Computed values

Within DFT-r2SCAN, hexagonal YAlGe (#194) is found to have a volume of 21 Å3/atom. In experiments on YAlGe (Cmcm), the volume is 20.31 Å³/atom (diffraction). BaP2O6 (P-31m) was studied in DFT-r2SCAN, where its volume equals 12 Å3/atom. When BaP2O6 (P212121) is measured, the volume is 13.95 Å³/atom (293 K, diffraction). hexagonal Na$_3$Nb$_3$MoTe$_8$ (#194) was studied in r2SCAN+rVV10, where its volume equals 26 Å3/atom. tetragonal Zr$_2$Zn (#139) was studied in DFT-PBEsol, where its volume equals 20 Å3/atom. Within DFT-r2SCAN, orthorhombic Na$_2$CuAs (#63) is found to have a volume of 21 Å3/atom. Within r2SCANh, tetragonal LaDyTi$_2$O$_5$S$_2$ (#107) is found to have a volume of 15 Å3/atom. trigonal V$_3$BN (#164) was studied in DFT-r2SCAN, where its volume equals 10 Å3/atom. monoclinic CoNiAs$_4$ (#14) was studied in DFT-r2SCAN, where its volume equals 16 Å3/atom. Mn2GeSi (P21) was studied in DFT-r2SCAN, where its volume equals 13 Å3/atom. tau4-FeAl$_3$Si$_2$ (#60) was studied in DFT-r2SCAN, where its volume equals 14 Å3/atom. monoclinic LaAlN$_2$ (#14) was studied in DFT-HSE06, where its volume equals 15 Å3/atom. Within r2SCAN+rVV10, monoclinic InO(NO$_3$) (#13) is found to have a volume of 12 Å3/atom.